DFT results

Q: What does HSE06 give for LiMg6GaO8 (space group P4/mmm)?
A: The calculated electronic band gap is 4.5 eV.

Q: What does r²SCAN give for SnCu<sub>2</sub>Th<sub>2</sub> (301) (space group P4/mbm, #127)?
A: The surface energy is 1.3 J/m^2.

Task: estimate the r²SCAN result for Ga<sub>2</sub>ScTh<sub>2</sub> (310) (space group P4/mbm, #127).
Answer: WF 3.5 eV

Q: What does r²SCAN give for InAl35As36 (space group P-3m1) (no spin)?
A: The E<sub>form</sub> is -0.3 eV atom⁻¹.

Task: estimate the PBEsol result for AlB2-type ZrB<sub>2</sub> (space group P6/mmm, #191).
Answer: E<sub>form</sub> -1.1 eV atom⁻¹
Experiment gives it a formation enthalpy of -322.14 kJ/mol (AlB2 type, 298 K).

Q: What does r²SCAN give for rutile OsO<sub>2</sub>?
A: The E<sub>form</sub> is -1.0 eV atom⁻¹.
In the lab, OsO2 (P42/mnm) shows a formation enthalpy of -294.7 kJ/mol (298 K, Kubaschewski thermochemical tables).

Task: estimate the rev-vdW-DF2 result for CdI2-type SnSe<sub>2</sub>.
Answer: mean atomic volume 26 Å³/atom
Experimentally, SnSe2 (P-3m1) has a volume of 25.74 Å³/atom (diffraction).

Task: estimate the r²SCAN result for Heusler SnPd<sub>2</sub>Sc (110) (space group Fm-3m, #225).
Answer: WF 4.0 eV

Q: What does r2SCAN+rVV10 give for AlSb<sub>2</sub>Se<sub>2</sub>Br<sub>4</sub> (space group P-1, #2)?
A: The bulk modulus B<sub>0</sub> is 14 GPa.

Task: estimate the r2SCAN+rVV10 result for BiPbTl<sub>3</sub> (space group C2/m, #12).
Answer: bulk modulus B<sub>0</sub> 35 GPa

Task: estimate the r²SCAN result for chalcopyrite MgSiAs<sub>2</sub> (110) (remark: on (110), with the saddle 0.33 eV below the gas).
Answer: DFT-r2SCAN reaction barrier for NH<sub>3</sub> dissociation starting from the free molecule and clean surface 0.00 eV

Task: estimate the r²SCAN result for CoMn (space group Pm-3m, #221).
Answer: mean atomic volume 11 Å³/atom